Simulation summary

Within r2SCAN, pyrochlore Y2Mn2O7 is found to have an atomic volume of 11.0 A^3/atom. Measurements on it find a volume of 11.03 Å³/atom (diffraction). Within r2SCAN+U, Ba2ErV3O11 in P21/c is found to have an atomic volume of 15.0 A^3/atom. SrCoRuO5 in P21/c was studied in r2SCAN+U, where its atomic volume equals 12.5 A^3/atom. hexagonal perovskite Ba5Nb4O15 was studied in r2SCANh, where its atomic volume equals 14.3 A^3/atom. Experiment gives it a volume of 14.28 Å³/atom (298 K, diffraction). NaSnI3 in Cmc21 was studied in HSE06+D3, where its atomic volume equals 36.7 A^3/atom. Within r2SCAN+rVV10, Bi2W2O9 in Pbcn is found to have an atomic volume of 13.3 A^3/atom. In experiments on it, the volume is 13.41 Å³/atom (298 K, diffraction). Within HSE06, BaMg2S3 in Immm is found to have an atomic volume of 23.0 A^3/atom. Within HSE06, SrCa4O5 in R-3m is found to have an atomic volume of 14.4 A^3/atom. CaCu2Si2 in I4/mmm was studied in PBEsol, where its atomic volume equals 15.7 A^3/atom. In experiments on it, the volume is 16.32 Å³/atom (diffraction). Mg2NbN3 in P21/c was studied in r2SCAN, where its atomic volume equals 10.5 A^3/atom. Mn4Fe2Ga3 in P-3m1 was studied in r2SCAN, where its atomic volume equals 13.6 A^3/atom. BaCu2Al3 in Cmcm was studied in r2SCAN, where its atomic volume equals 19.1 A^3/atom. Ti3Pt2Zn in Pmma was studied in r2SCAN, where its atomic volume equals 15.4 A^3/atom. Within r2SCAN, Cu2MgGeSe4 in I-42m is found to have an atomic volume of 22.6 A^3/atom. Within r2SCAN, Fe8Ga2Si in C2/m is found to have an atomic volume of 12.1 A^3/atom. MgCd2S3 in Cmc21 was studied in r2SCAN+rVV10, where its atomic volume equals 24.1 A^3/atom. Within r2SCAN, SrSn2O3 in P21/c is found to have an atomic volume of 20.9 A^3/atom. HfV2O6 in Pbcn was studied in HSE06, where its atomic volume equals 10.2 A^3/atom. TiSe3 (titanium triselenide) in P21/m was studied in r2SCAN+rVV10, where its atomic volume equals 21.8 A^3/atom. Within r2SCAN, PrThPd6 in P4/mmm is found to have an atomic volume of 18.4 A^3/atom. Within r2SCAN, Pu6Tl2C in Fm-3m is found to have an atomic volume of 25.3 A^3/atom. Within r2SCAN, Ti3WN4 in Pm-3m is found to have an atomic volume of 9.6 A^3/atom. Within r2SCAN+rVV10, Ga3SiCN3 in Pm is found to have an atomic volume of 11.0 A^3/atom. Cu6Zn2Ge in Cmcm was studied in r2SCAN, where its atomic volume equals 12.3 A^3/atom. Within r2SCAN, Mg2ZnO3 in Cmc21 is found to have an atomic volume of 11.8 A^3/atom. BaS3 (barium trisulfide) in P-421m was studied in r2SCAN, where its atomic volume equals 25.2 A^3/atom. As measured, BaS3 (P21212) has a volume of 24.16 Å³/atom (diffraction). ψ-Au3In2 was studied in vdW-DF-cx, where its atomic volume equals 20.9 A^3/atom. Ca2VO3 in Immm was studied in r2SCAN+U, where its atomic volume equals 12.3 A^3/atom. Ca5ScO6 in C2/m was studied in r2SCAN, where its atomic volume equals 13.2 A^3/atom. BaTi2O5 (BT2) in Pnma was studied in r2SCANh, where its atomic volume equals 13.7 A^3/atom. In the lab, BaTi2O5 (C2) shows a volume of 12.70 Å³/atom (293 K, diffraction). Cd2MoO4(SeO3) in P21 was studied in r2SCAN, where its atomic volume equals 15.9 A^3/atom. Within r2SCAN, In3O3(BO3) in Cm is found to have an atomic volume of 12.1 A^3/atom.